Computed values

Compound & Symmetry & Method & Result & expt. \\
\hline
titanium molybdenum boride Ti$_{2}$MoB$_{2}$ & P4/mbm & r2SCAN+SOC & calculated energy gap 0.00 eV & - \\
Li (lithium) & Im$\bar{3}$m & r²SCAN & V/N 21.0 Å^3/atom & volume = 21.05 Å³/atom (20 K, diffraction) \\
SrNiLiGa intermetallic & R3m & HSE & V/N 21.2 Å^3/atom & - \\
Mg2AsP3 & C2 & OFR2 & calculated energy gap 1.28 eV & - \\